Computed values

| crystal | space group | case | method | volume per atom [Å³/atom] | measured |
|---|---|---|---|---|---|
| In2S3 | Cm | - | r2SCAN+D3(BJ)-ATM | 23.0 | In2S3 (R-3c): volume 21.83 Å³/atom (diffraction) |
| cubic Si (silicon) | No. 206 | +3% uniaxial strain along [001] | modified Tersoff (force field) | 18.2 | unstrained Si (Ia-3): volume 18.26 Å³/atom (diffraction) |